Ba<sub>12</sub>Hf<sub>6</sub>Zr<sub>5</sub>TiO<sub>36</sub> (C2/m) by r2SCAN meta-GGA → average volume per atom 14.5 Å³/atom
BaNd<sub>3</sub>CuTe<sub>4</sub> (R3m) by r2SCAN meta-GGA → average volume per atom 32.2 Å³/atom
CsZnInTe<sub>3</sub> (C2/c) by r2SCAN+rVV10 → average volume per atom 37.6 Å³/atom
Ti4N3 (I4/mmm) by r2SCAN meta-GGA → average volume per atom 10.8 Å³/atom
Cs<sub>2</sub>TlNiO<sub>3</sub> (P-1) by r2SCAN+U → average volume per atom 23.5 Å³/atom
CaRhIn<sub>4</sub> (Pmma) by r2SCAN meta-GGA → average volume per atom 23.0 Å³/atom
N2NaO2Sc2Zr (#166) by r2SCAN+rVV10 → average volume per atom 11.6 Å³/atom
CsBaSb (P6<sub>3</sub>/mmc) by r2SCAN meta-GGA → average volume per atom 42.5 Å³/atom
Cs<sub>9</sub>Mg<sub>4</sub>P<sub>4</sub> (Cmmm) by r2SCAN meta-GGA → average volume per atom 63.2 Å³/atom
zinc-blende BP (F-43m) by r2SCAN+rVV10 → average volume per atom 11.6 Å³/atom [measured: volume = 11.68 Å³/atom (diffraction)]
LuSc2Pt3 (Cmmm) by r2SCAN meta-GGA → average volume per atom 18.4 Å³/atom
HgNO<sub>2</sub> (P2<sub>1</sub>/c) by r2SCAN+D4 → average volume per atom 16.6 Å³/atom
KAlSn5 (P3121) by r2SCAN+rVV10 → average volume per atom 32.4 Å³/atom
Sc3Pd7Au2 (Cmmm) by r2SCAN+rVV10 → average volume per atom 15.8 Å³/atom
Pd<sub>7</sub>AuGe (Imm2) by r2SCAN meta-GGA → average volume per atom 15.2 Å³/atom
spinel CuAl<sub>5</sub>S<sub>8</sub> by r2SCAN meta-GGA → average volume per atom 17.6 Å³/atom
Rb4Pd2PoSe2S (Pmm2) by vdW-DF3-opt2 → average volume per atom 30.0 Å³/atom
CuAu-ordered GaAlAs2 (P-4m2) by r2SCAN+rVV10 → average volume per atom 22.6 Å³/atom
Nd2Cd6O9 (P-31m) by r2SCAN meta-GGA → average volume per atom 16.8 Å³/atom
MoB<sub>2</sub> (R-3m) by optB86b-vdW → average volume per atom 9.6 Å³/atom [measured: MoB2 (P6/mmm): volume = 8.27 Å³/atom (diffraction)]
TiFeRhAl (F-43m) by r2SCAN meta-GGA → average volume per atom 13.0 Å³/atom
(NF<sub>3</sub>)(CF<sub>4</sub>) (R3m) by HSE06+D3 → average volume per atom 17.3 Å³/atom
BaMnF<sub>6</sub> (R-3m) by r2SCAN meta-GGA → average volume per atom 13.8 Å³/atom
Mg<sub>5</sub>Hg<sub>3</sub> (P6<sub>3</sub>/mcm) by r2SCAN meta-GGA → average volume per atom 21.6 Å³/atom [measured: volume = 21.90 Å³/atom (diffraction)]